When monoclinic CrCoNi2B4 (space group Pm) (biaxial ε∥ = +1.5%, (001) plane) is calculated with DFT (r2SCAN), the density of states N(E) averaged over approximately EF ± 0.2 eV is 0.421 states/eV per atom.
When trigonal MgZnO2 (space group P3m1) is calculated with revPBE+D3(BJ), the calculated band gap is 1.86 eV. Measurements on MgZnO2 (alloy, P63mc) find a band gap of 4.5 eV (film).